rSCAN gives BeLu2P2S [P-6m2] a hole mass (harmonic mean over directions) of 0.426 m_e.
GW (G0W0@PBE) gives Bi2Te2S [R-3m, no. 166] a theoretical band gap of 0.33 eV. In experiments on Bi2Te2S (R-3m), the band gap is 0.22 eV (polycrystal, from the Seebeck coefficient against temperature).
DFT-LDA gives a 2D sheet of MoW3Se8 (+3% biaxial strain in its plane) an electron affinity of 4.20 eV.
rev-vdW-DF2 predicts that Ga3Al3N4Sb2 [P3m1] (at 2 GPa) (remark: doubtful: the average over energy may be far from the value at the Fermi level itself, and can even change the other way) has a density of states within about 0.4 eV of the Fermi level of 0.217 states/eV per atom.
rev-vdW-DF2 predicts that Pb2OS [P-4m2] has a volume of 22.7 Å³ per atom.
GGA-PBE gives Y2ScInN4 [R3m, no. 160] (-1.5% biaxial strain in the (0001) plane) a strain normal to the (0001) plane of 0.777 %.
CHGNet 0.3.0 (machine-learned potential) predicts that AlBN2 [P3m1, no. 156] (+2.4% uniaxial strain along [0001]) (remark: without LO-TO splitting) has a top optical phonon of 928 cm⁻¹.
GGA-PBEsol predicts that alpha-LiAlO2 [R-3m] (-0.5% uniaxial strain along [0001]) has a lowest optical phonon at the zone centre (negative if imaginary) of 262.6 cm⁻¹.
GGA-PBE gives Cr2PI [Pmn21, no. 31] (+2% uniaxial strain along [001]) a volume of 20.1 Å³ per atom.
GGA-PBE predicts that HgVAl4Se8 [F-43m, no. 216] has an energy of formation of -0.67 eV per atom.
Stillinger-Weber (force field) predicts that Cd2HgZnTe4 [P3m1, no. 156] (P3m1 order with 40% unlike pairs) has an energy relative to the P3m1 order with 20% unlike pairs of 0.023 meV/atom.
DFT-LDA gives HgI (mercurous iodide) [Fm-3m, no. 225] (remark: doubtful: it includes the strain energy of another functional's geometry) an energy relative to the I4/mmm structure of 146.9 meV/atom.
SevenNet-0 (machine-learned potential) gives TaSbO5 [I4mm] (at 1.5 GPa) a volume of 18.6 Å³ per atom.
optB86b-vdW predicts that PtCuSn2 [P-3m1, no. 164] has a density of states within about 0.2 eV of the Fermi level of 0.374 states/eV per atom and a mean Fermi velocity of 9.075 10⁵ m/s.
GGA-PBEsol gives MnPt2CoB2 [Cm, no. 8] (+2.4% biaxial strain in the (001) plane) a volume of 10.8 Å³ per atom.
PBE+D3 predicts that MgCl2 (magnesium chloride) [P42/mnm, no. 136] (-1% biaxial strain in the (001) plane) has a theoretical band gap of 4.20 eV. Experiment gives unstrained MgCl2 (R-3m) a band gap of 9.2 eV.
GGA-PBE gives BaZnOSe [Pm, no. 6] (+3% biaxial strain in the (001) plane, other dimensions held) a mean distance to the nearest neighbour of 2.281 Å, a shortest distance from Zn to its first shell of neighbours of 1.890 Å and a longest distance from Zn to its first shell of neighbours of 2.019 Å.
RPBE predicts that Mo2RhPt [Pmm2, no. 25] (+0.8% biaxial strain in the (100) plane) has a density of states within about 0.2 eV of the Fermi level of 0.893 states/eV per atom.
BLYP predicts that cubic perovskite KMnF3 [Pm-3m] (+2% biaxial strain in the (001) plane, other dimensions held) has a net moment of 0.00 μB per atom.
GGA-PBE gives Ga4PAsSb2 [Pm, no. 6] a lattice constant a of 5.895 Å, a lattice constant b of 4.187 Å, a lattice constant c of 8.401 Å, a density of 5.032 g/cm³, a mean distance to the nearest neighbour of 2.489 Å and a β of the conventional cell of 90.04 °.
LAK gives GeHg2SnO5 [P3m1, no. 156] (remark: doubtful: it includes the strain energy of another functional's geometry) an energy of formation of -0.96 eV per atom.
GGA-PBE predicts that a sheet of BiSb3Te6 (+1% biaxial strain in its plane) has a mean electron mass of 0.09 electron masses.
PET-OMat-S (machine-learned potential) gives LiTiC2O6 [R32, no. 155] a lowest optical phonon at the zone centre (negative if imaginary) of 87.59 cm⁻¹.
GGA-PBEsol predicts that D03 Cu3Al has a volume of 12.0 Å³ per atom.
optB88-vdW predicts that HgTlAsCl [P3m1, no. 156] (at 2 GPa) (remark: doubtful) has a density of states within about 0.2 eV of the Fermi level of 0.201 states/eV per atom and a mean Fermi velocity of 8.217 10⁵ m/s.
r2SCAN+D3(BJ) predicts that SrZrO2Se [P4/mmm, no. 123] (on the lattice of SrZrO2S) has a theoretical band gap of 2.32 eV.
GGA-PBEsol gives K2NaCl3 [P-3m1, no. 164] (+1.5% biaxial strain in the (0001) plane, other dimensions held) a lowest optical phonon at the zone centre (negative if imaginary) of 72.52 cm⁻¹, a mean electronic relative permittivity of 2.427, a long-wavelength refractive index (mean over directions) of 1.558 and a birefringence (extraordinary less ordinary index) of 0.003.
PET-OMAD-S (machine-learned potential) gives CoTiSn [P63/mmc, no. 194] (+1% biaxial strain in the (10-10) plane) a volume of 15.2 Å³ per atom. Experimentally, unstrained CoTiSn (F-43m) has a volume of 17.97 Å³/atom (diffraction).
r²SCAN gives Sr2ZrRuO6 [I4/m] (+3% biaxial strain in the (001) plane) a density of states within about 0.2 eV of the Fermi level of 0.249 states/eV per atom, a spin polarisation near the Fermi level of -100 %, a largest spin moment on one atom of 1.471 μB, an energy relative to the unstrained cell of 21.29 meV/atom and a mean in-plane stress, positive in tension of 8.242 GPa.
PET-OMat-S (machine-learned potential) gives MgLuIn3Al3 [P-4m2, no. 115] an elastic constant C44 of 13.58 GPa.
GGA-PBE gives NaH6TeO6F [R3, no. 146] (-1.6% uniaxial strain along [0001]) an energy relative to the unstrained cell of 0.493 meV/atom and a uniaxial stress, positive in tension of -0.858 GPa.
CHGNet 0.3.0 (machine-learned potential) predicts that chalcopyrite copper gallium sulfide [I-42d, no. 122] (-1.2% biaxial strain in the (100) plane) has an energy relative to the unstrained cell of 0.493 meV/atom and a mean in-plane stress, positive in tension of -0.304 GPa.